MACE-MPA-0 (machine-learned potential) predicts that InScAl3N5 (R3m) (-2.4% uniaxial strain along [0001]) has an atomic volume of 12.3 A^3/atom. r2SCAN+rVV10 gives PtNi2Al3 (P4/mmm) an atomic volume of 12.6 A^3/atom. HSE06 gives PbMg4SeTe4 (I4/mmm) (at 2 GPa) an atomic volume of 25.8 A^3/atom. SevenNet-0 (machine-learned potential) predicts that CsInCl3 (Fm-3m) has an atomic volume of 35.1 A^3/atom. PBEsol gives CsRhSe2 (R3m) an atomic volume of 24.7 A^3/atom. r2SCAN+D3(BJ)-ATM predicts that RbScO2 (P63/mmc) (P = 3 GPa) has an atomic volume of 14.1 A^3/atom. As measured, RbScO2 (P63/mmc) at ambient pressure has a volume of 14.63 Å³/atom (diffraction). HSE06 gives MgRh2Al (Fm-3m) an atomic volume of 13.7 A^3/atom. vdW-DF2 predicts that SbSBr (C2/m) (P = 4 GPa) has an atomic volume of 26.8 A^3/atom. As measured, SbSBr (Pnma) at ambient pressure has a volume of 26.01 Å³/atom (diffraction). r2SCAN+rVV10 gives MnP-type NiSi an atomic volume of 11.8 A^3/atom. Measurements on it find a volume of 12.10 Å³/atom (diffraction). r2SCAN+SOC gives BaInAlGe2 (P3m1) an atomic volume of 26.8 A^3/atom. PBEsol predicts that CoPd2In2 (P3m1) has an atomic volume of 17.3 A^3/atom. PBEsol predicts that RaS (Fm-3m) has an atomic volume of 34.8 A^3/atom.